Compound & Symmetry & System & expt. & Theory & Result \\
\hline
W & Im-3m & +2% biaxial strain in the (111) plane & W (Im-3m): product of resistivity and mean free path = 10.1 10⁻¹⁶ Ω m² (film, by Fuchs' model, Fuchs-Sondheimer fit of resistivity against thickness); unstrained W (Im-3m): plasma energy = 6.2 eV (295 K, Drude fit), plasma energy = 7 eV (infrared surface-wave interferometry) & DFT-PBEsol & DOS within ~0.2 eV of E_F 0.457 states/eV per atom; avg. Fermi velocity v_F 7.950 10⁵ m/s; isotropically averaged Drude plasma energy 7.573 eV; ω_p (basal plane) 7.512 eV; Drude plasma energy ħω_p along the c axis 7.694 eV; directionally averaged resistivity–mean free path product 8.350 10⁻¹⁶ Ω m² \\
NiB & Cmcm & - & - & WC & DOS within ~0.2 eV of E_F 0.288 states/eV per atom; avg. Fermi velocity v_F 4.562 10⁵ m/s \\